{"formula": "AlSb3(11-20)", "sg": "P3m1", "xc": "r2SCAN+rVV10", "E_vac − E_VBM [eV]": 4.61}
{"formula": "CdGa4As2Se4(010)", "sg": "C222", "xc": "r2SCAN+rVV10", "E_vac − E_VBM [eV]": 4.99}
{"formula": "Zn2Ti3O8(001)", "sg": "P-1", "xc": "DFT (r2SCAN)", "E_vac − E_VBM [eV]": 7.01}
{"formula": "MnTe", "sg": "F-43m", "case": "(110) surface", "xc": "r2SCAN+rVV10", "E_vac − E_VBM [eV]": 5.81, "lab value": "MnTe (P63mc): ionisation energy 5 eV (film, UPS work function plus XPS valence-band maximum)"}
{"formula": "BaLa2Te4(311)", "sg": "Fd-3m", "xc": "DFT (r2SCAN)", "E_vac − E_VBM [eV]": 4.46}
{"formula": "Cu3GaAl2O6", "sg": "P-3m1", "case": "(01-12) surface", "xc": "DFT (r2SCAN)", "E_vac − E_VBM [eV]": 4.79}
{"formula": "MgHfTeO6(110)", "sg": "P42nm", "xc": "DFT (r2SCAN)", "E_vac − E_VBM [eV]": 7.66}
{"formula": "CsRbZrTe3(100)", "sg": "P21/c", "xc": "DFT (r2SCAN)", "E_vac − E_VBM [eV]": 2.03}
{"formula": "Zn3Si2O7(10-2)", "sg": "P21", "xc": "DFT (r2SCAN)", "E_vac − E_VBM [eV]": 6.88}
{"formula": "cadmium diarsenide (CdAs2)", "sg": "Pna21", "case": "(100) facet", "xc": "DFT (r2SCAN)", "E_vac − E_VBM [eV]": 4.77}
{"formula": "Cu2ZnSiSe2S2(100)", "sg": "C2", "xc": "DFT (r2SCAN)", "E_vac − E_VBM [eV]": 4.86}
{"formula": "α-cristobalite silicon(IV) oxide(101)", "xc": "DFT (r2SCAN)", "E_vac − E_VBM [eV]": 7.78, "lab value": "SiO2 (amorphous): ionisation energy 9.4 eV"}
{"formula": "LaIrO3", "sg": "Pnma", "case": "(201) surface", "xc": "DFT (r2SCAN)", "E_vac − E_VBM [eV]": 3.53}
{"formula": "Cs2Hf3O6(O2)", "sg": "Immm", "case": "(100) facet", "xc": "DFT (r2SCAN)", "E_vac − E_VBM [eV]": 2.60}
{"formula": "half-Heusler ZrCoBi(110)", "case": "spin-unpolarized", "xc": "DFT (r2SCAN)", "E_vac − E_VBM [eV]": 4.06}
{"formula": "CuAl3As2Te2", "sg": "P-4m2", "case": "(001) surface", "xc": "DFT (r2SCAN)", "E_vac − E_VBM [eV]": 5.60}
{"formula": "aluminum orthoarsenate (AlAsO4)", "sg": "I41md", "case": "(100) facet", "xc": "DFT (r2SCAN)", "E_vac − E_VBM [eV]": 8.14}
{"formula": "Ag2CdSiS4(001)", "sg": "I-42m", "xc": "DFT (r2SCAN)", "E_vac − E_VBM [eV]": 5.22}
{"formula": "FeMo3S4(010)", "sg": "P-1", "xc": "DFT (r2SCAN)", "E_vac − E_VBM [eV]": 4.92}
{"formula": "InAl4Bi2Sb3(101)", "sg": "C2", "xc": "r2SCAN+rVV10", "E_vac − E_VBM [eV]": 4.83}
{"formula": "GaSe", "sg": "I4/mcm", "case": "(110) surface", "xc": "DFT (r2SCAN)", "E_vac − E_VBM [eV]": 5.00, "lab value": "GaSe (P-6m2): ionisation energy 5.4 eV (ultraviolet photoemission in ultrahigh vacuum)"}
{"formula": "SrThAsP(100)", "sg": "F-43m", "xc": "r2SCAN+rVV10", "E_vac − E_VBM [eV]": 4.06}
{"formula": "MgBeH4(100)", "sg": "I41/amd", "xc": "r2SCAN+rVV10", "E_vac − E_VBM [eV]": 6.62}
{"formula": "MgSnP2(112)", "sg": "P-4m2", "xc": "DFT (r2SCAN)", "E_vac − E_VBM [eV]": 5.54}
{"formula": "PbLa2S4(100)", "sg": "I-42d", "xc": "r2SCAN+rVV10", "E_vac − E_VBM [eV]": 5.04}
{"formula": "cubic trimagnesium diarsenide(111)", "sg": "Ia-3", "xc": "r2SCAN+rVV10", "E_vac − E_VBM [eV]": 4.51}
{"formula": "Na2Ge3P3(001)", "sg": "C2/m", "xc": "DFT (r2SCAN)", "E_vac − E_VBM [eV]": 4.97}
{"formula": "silicon(II) sulfide (SiS)", "sg": "Pnma", "case": "(001) facet", "xc": "r2SCAN+D4", "E_vac − E_VBM [eV]": 5.08}
{"formula": "Ge3P4(100)", "sg": "P-43m", "xc": "DFT (r2SCAN)", "E_vac − E_VBM [eV]": 5.20}
{"formula": "CaZn3O4", "sg": "Pmn21", "case": "(100) surface", "xc": "DFT (r2SCAN)", "E_vac − E_VBM [eV]": 4.79}
{"formula": "NbON", "sg": "Pca21", "case": "(100) surface", "xc": "r2SCAN+rVV10", "E_vac − E_VBM [eV]": 7.16}
{"formula": "Ag2HgSiO4(010)", "sg": "Fmm2", "xc": "DFT (r2SCAN)", "E_vac − E_VBM [eV]": 6.16}